Cu2CdSiS2Se2 in Fmm2 was studied in PBEsol+D3, where its V/N equals 20 A^3/atom.

AgBa$_4$Li$_3$P$_4$ in Imm2 was studied in MACE-MPA-0 (machine-learned potential), where its V/N equals 26 A^3/atom.

Within PET-OMAD-S (machine-learned potential), β-plumbic oxide in P4$_2$/mnm is found to have a V/N of 14 A^3/atom. In experiments on PbO2 (P42/mnm), the volume is 13.87 Å³/atom (diffraction).

Within DFT (r2SCAN), Ga$_2$Pt$_2$Zn in P$\bar{3}$m1 is found to have a V/N of 16 A^3/atom.

V6Pd2CuAu in Amm2 was studied in hybrid DFT (HSE06), where its V/N equals 14 A^3/atom.

Within TM, AsBe$_2$PSr in I4mm is found to have a V/N of 17 A^3/atom.

Within DFT (r2SCAN), AlTi$_2$Zn in P4/mmm is found to have a V/N of 16 A^3/atom.

Within PET-MAD-S 1.6 (machine-learned potential), Na2Ag2TiS4 in C222 is found to have a V/N of 24 A^3/atom.